Simulation summary

According to DFT (LDA), RbNaTeI₆ (P312, trigonal) has a calculated smallest valence-to-conduction band gap at the same k-point of 1.935 eV.
According to AM05, Rb4SeTe (R-3m) has a calculated smallest valence-to-conduction band gap at the same k-point of 1.970 eV.
At the GW (G0W0@HSE06) level, Ga3BP4 (R3m) shows a calculated smallest valence-to-conduction band gap at the same k-point of 1.837 eV.
At the DD-PBE0 level, NaAlAsH (P6₃mc, hexagonal) (under uniaxial strain of -1% in the [112̄0] direction) shows a calculated smallest valence-to-conduction band gap at the same k-point of 3.562 eV.
According to DFT (LDA), PtTeBr₂ (P2₁/m, monoclinic) has a calculated smallest valence-to-conduction band gap at the same k-point of 1.343 eV.
According to evGW0@r2SCAN, Zn2ScGa3O8 (R-3m) (on the lattice of Zn2AlGa3O8) has a calculated smallest valence-to-conduction band gap at the same k-point of 5.446 eV.
At the DFT-HSE06 level, AgCuHgGeSe₄ (I4̄, tetragonal) (+1% isotropic strain within the (100) plane) shows a calculated smallest valence-to-conduction band gap at the same k-point of 0.385 eV.
At the r2SCAN0 level, aluminum nitride (R3m, rhombohedral) (pressurized to 2.5 GPa) shows a calculated smallest valence-to-conduction band gap at the same k-point of 6.866 eV. Experimentally, AlN (F-43m) has a smallest direct gap of 5.93 eV (film, spectroscopic ellipsometry).